r2SCAN meta-GGA run on In2PdIr in Fm-3m finished: R(450 nm) = 33 %, R(550 nm) = 47 %, R(633 nm) = 51 %, R(650 nm) = 51 %
r2SCAN+rVV10 run on C17H17ClO4 in P-1 finished: hole effective mass mh* at 4° from [010] = 6.1 mₑ
r2SCAN meta-GGA run on Ga5Cu2La in Immm finished: absorptive part of the interband relative permittivity at 3 eV = 17, absorptive part of the interband relative permittivity at 5 eV = 7.3
r2SCAN meta-GGA run on Ca3(PO4)2 in Amm2 finished: hole effective mass along b = 1.4 mₑ, hole effective mass along [001] = 2.9 mₑ, hole mass along the a-axis = 39 mₑ
r2SCAN meta-GGA run on Y6O5F8 in P21/c finished: shortest Y–O distance = 2.15 Å, shortest Y–F distance = 2.23 Å
r2SCAN+rVV10 run on IrRhBaSb2 in I-4m2 finished: average atomic basin volume of barium from Bader analysis = 27.4 Å³, average atomic basin volume of rhodium from Bader analysis = 19.6 Å³, average atomic basin volume of iridium from Bader analysis = 23.2 Å³, average atomic basin volume of antimony from Bader analysis = 26.2 Å³
r2SCAN meta-GGA run on AuPt3Ca4 in P4/mmm finished: shortest Ca–Pt distance = 3.00 Å, shortest Ca–Au distance = 3.07 Å
r2SCAN+rVV10 run on Cs3Sn2Br7 in I4/mmm finished: band center ε_4p − E_VBM of occupied Br states = -3.46 eV
r2SCAN meta-GGA run on InPO4 in I-4 finished: cell volume per atom = 17.3 Å3/atom [experimental value: InPO4 (Cmcm): volume = 11.75 Å³/atom (diffraction)]
r2SCAN+rVV10 run on La6Sb3Te2Se in C2/m finished: electronic density of states at the Fermi level N(EF) = 0.41 per eV per atom
r2SCAN meta-GGA run on CuLi2NaS2 in Ibam finished: me* along a = 0.41 mₑ, c-axis electron effective mass = 0.49 mₑ, me*[010] = 0.51 mₑ
r2SCAN meta-GGA run on Al17O21N3 in P1 finished: elastic constant C45 = 2.9 GPa, elastic constant C46 = 1.3 GPa, elastic constant C56 = -6.1 GPa
r2SCAN meta-GGA run on AgPO3 in P21/c finished: average atomic basin volume of silver from Bader analysis = 19.2 Å³, average atomic basin volume of phosphorus from Bader analysis = 2.9 Å³, average atomic basin volume of oxygen from Bader analysis = 14.5 Å³
r2SCAN meta-GGA run on LiBa2GaO4 in P21/m finished: Bader partial charge averaged over Li sites = 0.89 e, Bader partial charge averaged over Ba sites = 1.54 e, Bader partial charge averaged over Ga sites = 1.80 e, Bader partial charge averaged over O sites = -1.44 e
r2SCAN meta-GGA run on RhCoSrGe2 in I-4m2 finished: cell volume per atom = 18.4 Å3/atom
r2SCAN meta-GGA run on Tm2HoDyN4 in P2/m finished: n-type DOS effective mass = 0.56 mₑ, NC (300 K) = 1e+19 cm⁻³, energy distance from the lowest conduction band to the next = 0.00 eV, hole effective mass = 0.47 mₑ, effective hole mass for density of states calculations = 1.1 mₑ, effective density of states at the valence band edge at room temperature = 2.9e+19 cm⁻³